Computed values

crystal & space group & case & functional & remark & result & expt. \\
\hline
orthorhombic Hg$_{4}$CdSSe$_{4}$ & Imm2 & (100) facet, 8.6-Å-thick slab & GGA-PBEsol & - & E$_{vac}$ − E$_{CBM}$ 4.74 eV & - \\
orthorhombic AuCs$_{2}$P & Cmcm & - & GGA-PBEsol & - & mean atomic volume 33.1 A^3/atom & - \\
Ge2SeTe & - & sheet & GGA-PBEsol & doubtful & IP 4.12 eV & - \\
Zr2InC & R-3m & Sn substituting for In, 1 in 7 & r2SCAN meta-GGA & - & lattice parameter a 3.365 Å; c-axis length 22.43 Å; average nearest-neighbor distance at the 12-coordinate dopant site 3.272 Å; relative change in mean atomic volume -0.234 % & - \\
orthorhombic Ga$_{2}$InAsSb$_{2}$ & Imm2 & (100) facet, 8.6-Å-thick slab & HISS & doubtful: it includes the strain energy of another functional's geometry & surface energy per unit area 0.58 J m-2 & - \\
orthorhombic GaFe$_{2}$Mn & Immm & (100) facet, 8.8-Å-thick slab & r2SCAN meta-GGA & - & work function Φ 3.83 eV & - \\
monoclinic Ti$_{3}$Zr$_{2}$Ge$_{4}$ & P2$_{1}$/c & - & DFT-LDA & doubtful: it includes the strain energy of another functional's geometry & formation energy per atom -0.90 eV/atom & - \\
orthorhombic NiPt$_{3}$ & Pmmm & - & r2SCAN+rVV10 & doubtful: it includes the strain energy of another functional's geometry & formation energy per atom -0.05 eV/atom & - \\
Ag3Te2 & P2 & - & vdW-DF-cx & - & N(E) within ~0.4 eV of E$_{F}$ 0.485 states/eV per atom & - \\
Sr2SbSnP & P21/m & (010) surface, 17.6 Å film & HISS & - & calculated E$_{g}$^dir 0.803 eV & - \\
monoclinic RuSe$_{2}$ & C2/m & sheet, 2-layer-thick film & DFT-LDA & - & E$_{vac}$ − E$_{CBM}$ 4.33 eV & - \\
rhombohedral GeSb$_{2}$Te$_{4}$ & R3m & titanium atom occupying a germanium lattice site (Ti$_\text{Ge}$), 1/7 substitution & PBE0 & - & net spin magnetic moment per cell 2 μB; largest on-site spin moment 1.008 μB & - \\
monoclinic V$_{2}$MgO$_{6}$ & C2/m & - & r2SCAN meta-GGA & - & formation energy per atom -2.69 eV/atom & formation enthalpy = -2200 kJ/mol (298 K, Kubaschewski's thermochemical tables) \\
hexagonal Ta$_{3}$MgB$_{8}$ & P6/mmm & calcium atom occupying a magnesium lattice site (Ca$_\text{Mg}$), 1/4 substitution & HSEsol & - & N(E) within ~0.4 eV of E$_{F}$ 0.193 states/eV per atom & - \\
VRh & Cmmm & (100) surface, 17.3 Å film & BEEF-vdW & - & work function Φ 4.70 eV & - \\
tetragonal In$_{8}$PdCa$_{2}$ & P4/mmm & - & PET-MAD-S 1.6 (machine-learned potential) & - & formation energy per atom -0.44 eV/atom & - \\
AuGeAs2 & I-42d & Ag substituting for Au, 1 in 8 & r2SCAN meta-GGA & - & N(E) within ~0.4 eV of E$_{F}$ 0.406 states/eV per atom & - \\
cubic ZnMn$_{4}$Ta & F$\bar{4}$3m & neutral manganese on the zinc site (Mn$_\text{Zn}$), supercell size: 24 atoms & r2SCAN meta-GGA & doubtful & largest on-site spin moment 3.301 μB & - \\
Co3Ag2 & P3m1 & Pd substituting for Ag (site 3 of 4), 25% Pd & HISS & doubtful: the cell isn't fully relaxed & N(E) within ~0.4 eV of E$_{F}$ 0.237 states/eV per atom; DOS spin polarization near E$_{F}$ -3.42 %; net spin magnetic moment per cell 13.05 μB; largest on-site spin moment 2.375 μB & - \\
monoclinic MoZr$_{2}$N$_{3}$ & C2/m & - & GGA-PBEsol & without LO-TO splitting & top zone-centre optical mode 645 cm^-1 & - \\
La$_{2}$MgP$_{2}$ & - & (100) film, approximately 12 Å thick, indexed in the ordered unit cell, with Y on the outermost La sites & HSE06 hybrid DFT & - & calculated bandgap energy 0.00 eV & - \\
hexagonal PdSrTe & P$\bar{6}$m2 & neutral tellurium monovacancy (V$_\text{Te}$) (site 2 of 2), relative to the pure elements, supercell of 36 atoms & optB88-vdW & doubtful: it includes the strain energy of another functional's geometry & defect formation enthalpy ΔH$_{f}$ 2.40 eV & - \\
Zn$_{2}$HfSc & - & (110) film, t ≈ 9 Å, outermost Hf atoms replaced with Ag & r2SCAN meta-GGA & - & work function Φ 3.76 eV & - \\
ScZrP2 & R-3m & neutral Zr vacancy, 52-atom cell & HISS & - & N(E) within ~0.4 eV of E$_{F}$ 0.230 states/eV per atom & - \\